hybrid DFT (HSE06) run on KSi2P3 [C2/c, no. 15], on the r2SCAN structure finished: calculated direct band gap = 1.77 eV
DFT (LDA) run on SmAlO3 (samarium orthoaluminate) [Pnma, no. 62] finished: volume = 10.1 Å^3/atom [measured: volume = 10.46 Å³/atom (diffraction)]
BEEF-vdW run on B11 AuTi finished: volume = 17.4 Å^3/atom [measured: AuTi (Pm-3m): volume = 17.23 Å³/atom (diffraction)]
PBE+U run on Cs2CrO4 (caesium chromate) [Pnma, no. 62] finished: volume = 22.6 Å^3/atom [measured: volume = 20.71 Å³/atom (diffraction)]
PBE+D3 run on C15 Ni2Sc finished: spin magnetic moment μ_S on the scandium atom = 0.00 Bohr magnetons, spin magnetic moment μ_S on the nickel atom = 0.00 Bohr magnetons
vdW-DF3-opt2 run on FeI2 (ferrous iodide) [P-3m1, no. 164] finished: spin magnetic moment μ_S on the iron atom = 3.38 Bohr magnetons [measured: ordered moment = 3.7 μB (for Fe)]
r²SCAN0 run on Ta4CaO11 [P6_322, no. 182], on the r2SCAN structure finished: calculated direct band gap = 6.29 eV [measured: band gap = 4.4 eV (powder)]
DFT (PBEsol) run on L12 CrPt3 [Pm-3m] finished: heat of formation = -0.23 eV per atom
DFT (PBEsol) run on orthorhombic YFO finished: heat of formation = -2.49 eV per atom
AM05 run on rocksalt potassium fluoride finished: bulk modulus = 29 GPa [measured: bulk modulus = 31.8 GPa (cubic, single crystal, 295 K, derived from single-crystal elastic constants)]
B3LYP run on La3Te4 [I-43d] finished: heat of formation = -1.78 eV per atom
RPBE run on Th2Cu3K3S7 [Cmcm, no. 63] finished: heat of formation = -1.29 eV per atom
PBE0 run on BaMn2As2 (barium manganese arsenide) [I4/mmm, no. 139] (remark: in its own antiferromagnetic order) finished: net spin moment = 0.00 Bohr magnetons per atom
revPBE+D3 run on A15 V3Ir [Pm-3n] finished: cell parameter a = 4.698 angstrom [measured: a = 4.785 Å (Cr3Si type)]
B3LYP run on A15 IrTi3 [Pm-3n, no. 223] finished: cell parameter a = 5.035 angstrom [measured: a = 5.009 Å (A15)]
vdW-DF3-opt2 run on γ-Ge3N4 [Fd-3m] finished: orientation-averaged shear modulus G = 163 GPa, polycrystalline elastic modulus E = 393 GPa, isotropic Poisson ratio ν = 0.203, elastic tensor component C11 = 361 GPa, elastic tensor component C12 = 151 GPa, elastic tensor component C13 = 151 GPa [measured: shear modulus = 188 GPa (laser ultrasonics)]
LAK run on cubic thallium sesquioxide finished: volume = 15.5 Å^3/atom [measured: volume = 14.61 Å³/atom (diffraction)]
RPBE run on ThRh3 [Pm-3m] finished: heat of formation = -0.71 eV per atom [measured: formation enthalpy = -241 kJ/mol (high-temperature direct synthesis calorimetry)]
rev-vdW-DF2 run on LaB4 (lanthanum tetraboride) [P4/mbm, no. 127] finished: volume = 11.1 Å^3/atom [measured: volume = 11.21 Å³/atom (diffraction)]
r²SCAN+D3 run on GdIr2 [Fd-3m] finished: net spin moment = 2.35 Bohr magnetons per atom [measured: saturation moment per atom = 2.3 μB (MgCu2 type, 0 K)]
vdW-DF3-opt2 run on gillespite (FeBaSi4O10) finished: elastic tensor component C33 = 92.4 GPa, elastic tensor component C44 = 19.7 GPa, elastic tensor component C66 = 41.3 GPa
HSEsol run on cubic Laves phase Co2Ta (remark: in its own antiferromagnetic order) finished: net spin moment = 0.00 Bohr magnetons per atom
rVV10 run on CrOCl [Pmmn] finished: elastic tensor component C33 = 38.9 GPa, elastic tensor component C44 = 15.9 GPa, elastic tensor component C66 = 45.9 GPa
BLYP run on UN [Fm-3m] finished: volume = 15.2 Å^3/atom [measured: volume = 14.56 Å³/atom (diffraction)]
vdW-DF2 run on cattierite (cobalt disulphide) finished: net spin moment = 0.33 Bohr magnetons per atom [measured: saturation moment per atom = 0.28 μB (bulk, printed per Co atom)]
r²SCAN0 run on W2YbLiO8 [P2/c, no. 13] finished: calculated band-gap energy = 6.27 eV
revPBE+D3 run on Li2MoO3(TeO3) [P21/c] finished: cell parameter a = 5.362 angstrom, b-axis lattice constant = 13.002 angstrom, unit-cell edge length c = 8.405 angstrom, beta = 124.82 degrees
DFT (r2SCAN) run on CdSiO3 [P21/c] finished: volume = 12.7 Å^3/atom [measured: volume = 12.62 Å³/atom (293 K, diffraction)]
revPBE+D3 run on eta-Ni3Ti [P6_3/mmc, no. 194] finished: bulk modulus = 219 GPa
r²SCAN+rVV10, corrected for spin-orbit coupling run on Pt3Li2B [P4_332, no. 212] finished: heat of formation = -0.54 eV per atom
RPBE run on In2La2BaS7 [Pbam, no. 55] finished: cell parameter a = 11.906 angstrom, b-axis lattice constant = 12.732 angstrom, unit-cell edge length c = 4.133 angstrom
optB86b-vdW run on Nb2Rb3AsSe11 [Cc, no. 9] finished: calculated direct band gap = 1.17 eV